ZnBeSe2 (Pna21) by HSE06 → computed band gap 3.64 eV
Cu2HgSiTe4 (Pmn21), no spin by r2SCAN+rVV10 → computed band gap 0.42 eV
YLaO3 (Ibca, No. 73) by r2SCAN → computed band gap 3.78 eV
Rb3AsSe4 (Pnma) by HSE06 → computed band gap 2.34 eV
Ga2SrAs2O7 (R32, No. 155) by HSE06 → computed band gap 5.38 eV
Cu2RhSc (F-43m, No. 216) by r2SCAN → computed band gap 0.00 eV
Al2Ga3N5 (P63mc, No. 186) by r2SCAN → computed band gap 3.00 eV; vs experiment: Al0.4Ga0.6N (alloy, wurtzite, P63mc): band gap 4.22 eV (film, 295 K, optical transmission)
Cd5K (P6/mmm, No. 191), treated as non-magnetic by r2SCAN → computed band gap 0.00 eV
CsCl-type AuCs (Pm-3m, No. 221) by HSE06 → computed band gap 1.17 eV; vs experiment: band gap 2.5 eV
TcMoBr7 (C2/m, No. 12) by r2SCAN+rVV10 → computed band gap 1.30 eV
AlCu5O4 (R-3m, No. 166) by r2SCAN → computed band gap 0.06 eV
Rb3K(BF4)4 (P-4m2) by HSE06 → computed band gap 10.21 eV
ClF10B (P4/n, No. 85) by HSE06 → computed band gap 2.37 eV
Si3As2Se3 (P-1, No. 2) by r2SCAN+rVV10 → computed band gap 1.79 eV
Li4OCl2 (I4/mmm, No. 139) by HSE06 → computed band gap 6.69 eV
GeSe2S (Pna21, No. 33) by HSE06 with spin-orbit coupling → computed band gap 2.49 eV
InSe (C2/m) by G0W0 with spin-orbit coupling → computed band gap 2.32 eV; vs experiment: InSe (γ, R3m): band gap 1.26 eV (single crystal, 300 K, direct)
Si2O3NH (R3m) by HSE06 → computed band gap 6.37 eV
PtLa2Se4 (P21/c, No. 14) by r2SCAN+rVV10 → computed band gap 1.10 eV
Mg2SrGe (Pnma, No. 62) by r2SCAN → computed band gap 0.00 eV
MgCu2GeSe4 (Pmn21, No. 31) by HSE06 → computed band gap 1.37 eV
Mn2Co3Ga (P63/mmc) by r2SCAN → computed band gap 0.00 eV
InLiSe2 (Pmc21, No. 26) by HSE06 → computed band gap 2.30 eV; vs experiment: InLiSe2 (Pna21): band gap 2.85 eV
PdCs3O2 (P42/mnm, No. 136) by HSE06 → computed band gap 1.51 eV
WSnO4 (Pnna, No. 52) by r2SCAN+rVV10 → computed band gap 1.36 eV; vs experiment: band gap 1.7 eV (α, orthorhombic)
In3Sc3N2O2F20 (P1, No. 1) by HSE06 → computed band gap 5.43 eV
Zn2FeScO5 (Pmc21) by r2SCAN+U → computed band gap 2.50 eV
W2SiO6 (C2/m, No. 12) by r2SCAN → computed band gap 1.53 eV
K2SeI6 (I4/m) by HSE06 → computed band gap 1.77 eV
Rb3MnGa2O10H4 (P2, No. 3) by r2SCAN → computed band gap 0.64 eV
full-Heusler Co2MnAs by r2SCAN → computed band gap 0.00 eV
Mo4Al2O9 (P-3c1, No. 165) by HSE06 → computed band gap 1.81 eV